FeIr4 (I4/m) by DFT-r2SCAN => maximum magnetic moment on an individual atom 3.19 Bohr magnetons, magnetic polarization J 0.00 T, magnitude of the spin polarization at the Fermi level 0.00 %, E(lowest non-FM order) − E(FM) -24 meV per magnetic atom
CaTi(BO3)2 (R-3) by DFT-r2SCAN => cell volume per atom 10.4 Å³ per atom
MgIr3 (P63/mmc) by DFT-r2SCAN => rigidity modulus 73 GPa, E-modulus 199 GPa
Tl2ThTe3 (C2/m) by r2SCAN+rVV10 => bulk modulus K 31 GPa
Ba2YFeO5 (P21/c) by r2SCAN+U => net magnetic moment μ 0.00 μ_B/atom
Cu2CdSiTe2S2 (C2), (100) surface by DFT-r2SCAN => IP 4.89 eV
FeCo5Ga4 (R-3m), double counting: fixed, bands: r2scan, kelvin: 600 by r2SCAN+DMFT at 600 K with a fixed double counting, paramagnetic, with an assumed rate for phonons => ρ(T = 600 K) calculated within DMFT 196 μΩ cm
MgSnP2 (I-42d) by Boltzmann equation in r2SCAN+rVV10 => relative coherence contribution to the lattice thermal conductivity at 300 K (BTE, r2SCAN) 0.71 %, κ_L,max/κ_L,min at 300 K (r2SCAN, BTE) 1.14, lowest principal lattice thermal conductivity at 300 K from the phonon Boltzmann equation with r2SCAN force constants 17.87 W m-1 K-1, average phonon broadening relative to mode frequency at 300 K from the BTE with the r2SCAN functional 0.75 %, BTE-calculated mean phonon thermal conductivity κ_ph at 300 K using the r²SCAN functional 18.68 W m-1 K-1, mean phonon thermal conductivity κ_ph at 300 K and 20 nm grain size calculated using r2SCAN with van der Waals corrections 3.13 W m-1 K-1
MgAl2SiN4 (I-42m) by DFT-r2SCAN => high-frequency dielectric constant 4.22, lowest optical phonon frequency ω_opt(Γ) 338 1/cm, highest optical phonon frequency for q → 0 including the nonanalytic term 967 1/cm
AgCd2AlS4 (Pmn21), temperature: 300 by DFT-r2SCAN => r2SCAN Boltzmann-transport lattice thermal conductivity κ_l along the best-conducting direction at 300 K 1.91 W m-1 K-1, Tr(κ_L)/3 of the isotopically pure material at 300 K (BTE, r2SCAN functional) 1.80 W m-1 K-1, relative weight of four-phonon processes in the scattering of heat-conducting phonons at 300 K (r2SCAN Boltzmann transport) 24.8 %, r2SCAN BTE mean free path Λ_50 at 50% thermal conductivity accumulation at 300 K 95.1 nm, r2SCAN phonon thermal conductivity in the a direction at 300 K from Boltzmann transport theory 1.91 W m-1 K-1, b-axis lattice thermal conductivity at 300 K from the Boltzmann transport equation with r2SCAN 1.59 W m-1 K-1
wurtzite-stannite Cu2MgSiSe4 by AMSET without the carriers' screening of phonons (r2SCAN's bands fitted to HSE06's, with spin-orbit coupling) => ratio of POP to total scattering rate for holes in the pristine crystal at T = 900 K 96 %, AMSET peak σS² along the most favorable axis divided by σS² along the least favorable axis at equal p-type doping and 900 K 3.4, maximum p-type power factor along the best axis at 900 K from AMSET 19.5 μW/(cm K²), p-type conductivity at p = 10¹⁹ cm⁻³ and 900 K (AMSET) 10 S/cm, μ_h (p = 10¹⁹ cm⁻³, 900 K, AMSET) 6 cm²/Vs
Y4NiAu3 (Pmm2) by the Boltzmann equation for a metal (on r2SCAN's electron-phonon coupling, with PBEsol's spin-orbit correction) => r2SCAN electron mean free path at 300 K, including any spin-orbit correction 6.1 nm, phonon contribution to the electrical resistivity at 300 K at the r2SCAN level, with any spin-orbit coupling (SOC) correction included 31.37 μΩ cm, r2SCAN resistivity of a square wire of width 8 nm at 300 K, including any spin-orbit correction 34.8 μΩ cm, electron momentum relaxation time at 300 K (Drude model) 12.1 fs, ρ_max/ρ_min over directions (r2SCAN, SOC-corrected where applicable) 2.70, ρ_ph(300 K) along the best-conducting direction (r2SCAN, SOC-corrected where applicable) 24.24 μΩ cm
1T-stannic selenide(0001) by r2SCAN+rVV10 => IP 6.33 eV
Ba5Bi2O2 (Cc) by HSEsol => ΔH_f -1.84 eV/atom
Mg3UN4 (I4/mmm) by DFT-r2SCAN => cell volume per atom 11.4 Å³ per atom
Ru3Os(20-21) (P63/mmc) by DFT-r2SCAN => work function Φ 5.03 eV
MgZn2Se3 (Cc) by r2SCANh => calculated lowest direct bandgap 2.90 eV, calculated band gap with SOC 2.78 eV, crystallographic density D_x 4.55 g/cm3, energy above the lowest-energy combination of other phases 12 meV/atom
GeS2F12 (Pnnm) by BSE on r2SCAN => linear dichroism in F K-edge XAS 3.40 Mb, Bethe-Salpeter exciton binding energy E_b of the first F 1s absorption peak 5.7 eV
MgInGaTe4 (I-4) by DFT-r2SCAN => cell volume per atom 34.1 Å³ per atom
Ca3In2O6 (Pbam) by DFT-r2SCAN => crystallographic density D_x 5.08 g/cm3, energy above the lowest-energy combination of other phases 28 meV/atom, atomization energy per atom 5.14 eV/atom
stannous sulfide (SnS) (Pnma) by Boltzmann equation in r2SCAN+rVV10 => relative coherence contribution to the lattice thermal conductivity at 300 K (BTE, r2SCAN) 4.53 %, κ_L,max/κ_L,min at 300 K (r2SCAN, BTE) 2.92, lowest directional κ_L at 300 K (r2SCAN+vdW) 1.433 W m-1 K-1, average frequency-normalised phonon broadening at 300 K from r2SCAN including dispersion interactions 2.2 %, BTE-calculated mean phonon thermal conductivity κ_ph at 300 K using the r²SCAN functional 2.47 W m-1 K-1 [measured: thermal conductivity 1.23 W/(m K) (polycrystal, 295 K, less the electrons' part, laser flash)]
ordered In0.25Ga0.75Se (P63mc) by phonons at Γ and the response to a field (r2SCAN) => AMSET input static dielectric constant ε_0 8.7, effective polar phonon energy 29 meV
HfAs2 (Pnma) by vdW-DF-cx => crystallographic density D_x 9.87 g/cm3, energy above the lowest-energy combination of other phases -41 meV/atom, density of states at the Fermi level 0.10 per eV per atom
Sn2Te5 (C2/m) by DFT-HSE06 => calculated VBM–CBM gap 0.00 eV